Simulation summary

Within DFT-PBEsol, orthorhombic HfSnS2Te2 (Imma) (biaxial ε_∥ = +1.2%, (001) plane) is found to have a computed band gap of 0.00 eV.
orthorhombic CoSiPt4 (Cmmm) was studied in AM05, where its density of states within about 0.2 eV of the Fermi level equals 0.784 states/eV per atom, its spin polarisation near the Fermi level equals -27.74 % and its largest spin moment on one atom equals 1.422 μB.
MoCu (Pmma) (on the lattice of MoIr) was studied in OFR2, where its density of states within about 0.2 eV of the Fermi level equals 0.748 states/eV per atom and its mean Fermi velocity equals 3.823 10⁵ m/s.
monoclinic SbAlBr6 (C2/m) was studied in r2SCAN+rVV10 (remark: doubtful: it includes the strain energy of another functional's geometry), where its energy of formation equals -1.17 eV per atom.
Within HISS, orthorhombic Au3Sn (Pmmn) is found to have a computed band gap of 0.00 eV.
C20H20S2 (P-1) was studied in rVV10, where its volume equals 9.3 Å³ per atom. When it is measured, the volume is 10.03 Å³/atom (300 K, diffraction).
Within DFT (r2SCAN), CdO (F-43m) is found to have a volume of 16.5 Å³ per atom. When CdO (Fm-3m) is measured, the volume is 12.94 Å³/atom (diffraction).
Co2Au6Ni (Fmmm) was studied in DFT-PBEsol, where its energy of formation equals 0.14 eV per atom.